## intermetallic RuFe$_{4}$ [Fmmm, #69], [001]–[100] shear strain: +3.6%
DFT-PBEsol results
average nearest-neighbor distance: 2.380 Å
shortest bond length from Fe to its first coordination sphere: 2.353 Å
longest Fe–X distance (X = first-shell neighbor): 2.950 Å

## hessite (Ag$_{2}$Te), -4.5% (010) biaxial strain
MACE-MPA-0 (machine-learned potential) results
atomic volume: 23 Å3/atom
observed: unstrained Ag2Te (P21/c): volume = 22.56 Å³/atom (297 K, diffraction)

## cubic GaMo$_{4}$Se$_{8}$, -0.8% (001) biaxial strain
DFT-PBEsol results
remark: doubtful
DOS within ~0.4 eV of E$_{F}$: 0.378 states/eV per atom

## cesium telluride (Cs$_{2}$Te$_{3}$) [Cmc2$_{1}$, #36]
DFT (r2SCAN) results
atomic volume: 47 Å3/atom